Calculated properties

Compound & Symmetry & Functional & Computed band gap [eV] & experiment \\
\hline
Hf$_2$C & P4$_2$/mnm & DFT (r2SCAN) & 0.00 & - \\
Al$_2$Sr$_3$O$_6$ & I4/mmm & hybrid DFT (HSE06) & 3.65 & Al2Sr3O6 (Pa-3): band gap = 6.3 eV \\
ThCe$_2$PbGe$_4$O$_{16}$ & C2 & DFT (r2SCAN) & 1.37 & - \\
ZnCdBa$_2$Te$_4$ & I$\bar{4}$2m & hybrid DFT (HSE06) & 1.76 & - \\
ordered Mg$_{0.25}$Zn$_{0.75}$O & R3m & hybrid DFT (HSE06) & 2.86 & Mg0.25Zn0.75O (alloy, wurtzite, P63mc): band gap = 3.8 eV (film, 300 K, optical absorption) \\
YSiO$_3$F & P$\bar{6}$2c & hybrid DFT (HSE06) & 7.23 & - \\
Cs2ZnTe2 & P-4m2 & hybrid DFT (HSE06) & 1.21 & - \\
Hf$_{29}$MnN$_{40}$ & C2/m & DFT (r2SCAN) & 1.04 & - \\